Simulation summary

Zr₃Se₅Te in R3, -4.5% biaxial strain in the (0001) plane
functional: TM
density of states within about 0.2 eV of the Fermi energy: 0.176 states/eV per atom

AgRh₂CoAl₄ in R3̄m
functional: r²SCAN
density of states within about 0.2 eV of the Fermi energy: 0.503 states/eV per atom

Ni₂CuSn in Amm2
functional: SOGGA
density of states within about 0.2 eV of the Fermi energy: 0.628 states/eV per atom

Ca2TiBiO6 in R3, on the lattice of Ca2SnBiO6
functional: MS2
density of states within about 0.2 eV of the Fermi energy: 0.374 states/eV per atom

Ca3Ga4Pb2 in C2/m
functional: mBEEF
density of states within about 0.2 eV of the Fermi energy: 0.317 states/eV per atom

MoCr4In in F-43m, on the lattice of MoCr4Al
functional: r²SCAN
density of states within about 0.2 eV of the Fermi energy: 0.564 states/eV per atom
GH: 117.9 GPa
Young's modulus E in the Hill approximation: 311.6 GPa
stiffness matrix element C11: 430.3 GPa
stiffness matrix element C12: 220.2 GPa
stiffness matrix element C44: 127.4 GPa

W₃Ru₄Ti in I4/mmm
functional: r2SCAN+rVV10+SOC
density of states within about 0.2 eV of the Fermi energy: 0.591 states/eV per atom

PdAu₃Ga₆ in P3m1, at 8 GPa
functional: DFT-LDA
density of states within about 0.2 eV of the Fermi energy: 0.289 states/eV per atom

HfWSi in P6̄2m
functional: HSE
density of states within about 0.2 eV of the Fermi energy: 0.644 states/eV per atom

Au₂CdGeSe₄ in Amm2
functional: SCAN
density of states within about 0.2 eV of the Fermi energy: 0.391 states/eV per atom

hcp cobalt in P6₃/mmc
functional: GGA-PBEsol
density of states within about 0.2 eV of the Fermi energy: 0.854 states/eV per atom
spin polarization ratio near the Fermi energy: -63.19 %
largest single-site spin moment (m_max): 1.575 μ_B
experiment: ordered moment = 1.71 μB (powder, for Co)

NbW₂S₃Te₃ in Cm, +2.4% biaxial strain in the (100) plane, other dimensions held
functional: r²SCAN
density of states within about 0.2 eV of the Fermi energy: 0.334 states/eV per atom

RuPt6Ni in P4/mmm
functional: r²SCAN
density of states within about 0.2 eV of the Fermi energy: 1.041 states/eV per atom
spin polarization ratio near the Fermi energy: -7.54 %
GH: 89.25 GPa
Young's modulus E in the Hill approximation: 238.2 GPa
stiffness matrix element C11: 322.4 GPa
stiffness matrix element C12: 198.8 GPa

YRh₂Zn₃ in P6/mmm
functional: vdW-DF-cx
density of states within about 0.2 eV of the Fermi energy: 0.614 states/eV per atom

Zn₇Cu in Fmmm, -3% biaxial strain in the (010) plane
functional: r2SCAN+D3(BJ)
remark: doubtful: the k-mesh, or the interpolation on it, may be too coarse
density of states within about 0.2 eV of the Fermi energy: 0.272 states/eV per atom

UNi₂In in Fm3̄m
functional: r²SCAN
density of states within about 0.2 eV of the Fermi energy: 1.406 states/eV per atom
⟨vF⟩: 1.956 10⁵ m/s

TaAl in Pm3̄m
functional: r²SCAN
density of states within about 0.2 eV of the Fermi energy: 0.888 states/eV per atom

UTi₂ in Fd3̄m
functional: GGA-PBEsol
density of states within about 0.2 eV of the Fermi energy: 2.136 states/eV per atom
GH: 35.28 GPa
Young's modulus E in the Hill approximation: 95.70 GPa
Voigt-Reuss-Hill Poisson ratio ν_VRH: 0.356
longitudinal wave speed cL in a polycrystal: 3.897 km s⁻¹
transverse sound velocity vt of the polycrystalline aggregate: 1.842 km s⁻¹

Ba2LuWO6 in C2/m, on the lattice of Ca2LuWO6
functional: HSE
density of states within about 0.2 eV of the Fermi energy: 0.171 states/eV per atom

ScRuZn₅ in P4/mmm
functional: PBEsol+SOC
density of states within about 0.2 eV of the Fermi energy: 0.603 states/eV per atom

PbCdSnTe₃ in P3m1
functional: rSCAN
density of states within about 0.2 eV of the Fermi energy: 0.025 states/eV per atom

CsRuO₃ in R3̄m, on the lattice of RbRuO3
functional: r2SCAN-L
remark: doubtful: the average over energy may be far from the value at the Fermi level itself, and can even change the other way
density of states within about 0.2 eV of the Fermi energy: 0.469 states/eV per atom

YLuAu6 in Pmm2, +1.5% uniaxial strain along [001]
functional: DFT-LDA
density of states within about 0.2 eV of the Fermi energy: 0.329 states/eV per atom

TaCoAl₅ in P4/mmm, on the lattice of HfCoAl5
functional: BEEF-vdW
density of states within about 0.2 eV of the Fermi energy: 0.521 states/eV per atom

Ni₅AuIn₂ in I4/mmm
functional: GGA-PBEsol
density of states within about 0.2 eV of the Fermi energy: 0.946 states/eV per atom
GH: 64.94 GPa
Young's modulus E in the Hill approximation: 173.2 GPa
stiffness matrix element C11: 263.6 GPa
stiffness matrix element C12: 109.7 GPa
stiffness matrix element C13: 153.3 GPa

Hf₂NbGe₂ in P4/mbm
functional: r²SCAN
density of states within about 0.2 eV of the Fermi energy: 0.411 states/eV per atom

TaTi2S2Se4 in Cm
functional: r2SCAN+rVV10+SOC
density of states within about 0.2 eV of the Fermi energy: 0.422 states/eV per atom

LaCoAs2 in P4/nmm
functional: GGA-PBEsol
density of states within about 0.2 eV of the Fermi energy: 0.585 states/eV per atom
spin polarization ratio near the Fermi energy: 26.71 %
largest single-site spin moment (m_max): 0.332 μ_B

VCo₄Ga₃ in I4/mmm
functional: r2SCAN+SOC
density of states within about 0.2 eV of the Fermi energy: 0.339 states/eV per atom
largest single-site spin moment (m_max): 0.783 μ_B
magnitude of the largest atomic orbital magnetic moment: 0.017 μ_B

Ti3S4SeTe in P3m1
functional: DFT-LDA
density of states within about 0.2 eV of the Fermi energy: 0.338 states/eV per atom

NbW₇ in P4/mmm
functional: r2SCAN-L
density of states within about 0.2 eV of the Fermi energy: 0.366 states/eV per atom

cubic SrNbO₃, at 15 GPa
functional: HSE
density of states within about 0.2 eV of the Fermi energy: 0.157 states/eV per atom